DFT results

Compound, Space group, System, Method, Remark, Result, measured
Cd7Se3Te4, R3m, on the lattice of Hg7Se3Te4, HISS, -, computed smallest direct gap 1.336 eV, -
HfCuSi2, P4/nmm, -, PET-OMat-S (machine-learned potential), without LO-TO splitting, maximum zone-center phonon frequency (no LO-TO splitting) 345 cm⁻¹, -
Sr5LaMg2Ag4, I4/mmm, -, SevenNet-l3i5 (machine-learned potential), without LO-TO splitting, maximum zone-center phonon frequency (no LO-TO splitting) 144 cm⁻¹, -
rock-salt TaC, Fm-3m, -1.5% uniaxial strain along [111], r2SCAN meta-GGA, -, lowest zone-center optical phonon frequency (negative if imaginary) 545.0 cm⁻¹, -
Ti3C2N, P-3m1, -, optB86b-vdW, -, atomic volume 9.9 Å³/atom, -
BeHgZn2Te4, I-4, -, DFT (PBEsol), -, formation energy per atom -0.31 eV atom⁻¹, -
PdAuIn4, P4/mmm, -, r2SCAN meta-GGA, -, formation energy per atom -0.40 eV atom⁻¹, -
TaTiSi, Fmmm, -, SOGGA, -, atomic volume 15.4 Å³/atom, -
TiTeS2, Pmn2_1, -, rVV10, -, computed E_gap 0.00 eV, -
post-perovskite MgGeO3, Cmcm, "+2% biaxial strain in the (010) plane, other dimensions held", DFT (PBEsol), -, total (electronic + ionic) dielectric constant 34.6, "unstrained MgGeO3 (Pbca): static permittivity = 6.8 (polycrystal, microwave dielectric measurement)"
Ba2CN2BrI, Cm, -, DFT (PBEsol), -, total (electronic + ionic) dielectric constant 9.5, -
SrLaAsS, R3m, +5.4% shear strain between [11-20] and [0001], r²SCAN+D3(BJ)-ATM, without LO-TO splitting, maximum zone-center phonon frequency (no LO-TO splitting) 224 cm⁻¹, -
SrCa2TeO6, R-3, -, r2SCAN meta-GGA, -, lowest zone-center optical phonon frequency (negative if imaginary) 145.0 cm⁻¹; mean clamped-ion dielectric constant 3.324; mean long-wavelength refractive index 1.823; birefringence (n_e − n_o) 0.000, -
Sc2Mn3RuSi4, C222, -, DFT-LDA, -, computed E_gap 0.00 eV, -
MnIrBr6, R-3, -, PBEsol+DMFT, -, largest long-lived d-shell local moment in the paramagnetic state 4.787 Bohr magnetons; largest instantaneous d-shell magnetic moment 4.811 Bohr magnetons, -
Ti2C, Cmcm, on the lattice of Ti2O, HISS, -, density of states N(E) averaged over approximately E_F ± 0.2 eV 0.374 states/eV per atom, -
CdAsP, I212121, -, HSE06 hybrid DFT, -, computed E_gap 1.17 eV, -
Cd2Pb3S3Se2, Imm2, -, r²SCAN+rVV10, -, formation energy per atom -0.53 eV atom⁻¹, -
CoSi, Immm, -, r2SCAN meta-GGA, -, atomic volume 11.5 Å³/atom, -
AsAlNP, P222_1, -, DFT (PBEsol), -, lowest zone-center optical phonon frequency (negative if imaginary) -286.2 cm⁻¹, -
CdZn2S3, Cc, at 4 GPa, r2SCAN meta-GGA, -, length of lattice vector a 6.673 Å; lattice constant b 11.62 Å; cell parameter along the c axis 6.641 Å; mass per unit volume 4.630 g/cm3; mean nearest-neighbor separation 2.328 Å; shortest center-to-vertex distance in the Zn coordination polyhedron 2.290 Å, -
CoPtCu, Imm2, -, DFT-LDA, -, atomic volume 12.1 Å³/atom, -
ordered Hg0.5Zn0.5Se, Cm, -, DFT (PBEsol), -, atomic volume 25.4 Å³/atom, -
Li3ScBi2, P-3m1, -, r2SCAN meta-GGA, -, atomic volume 21.1 Å³/atom, -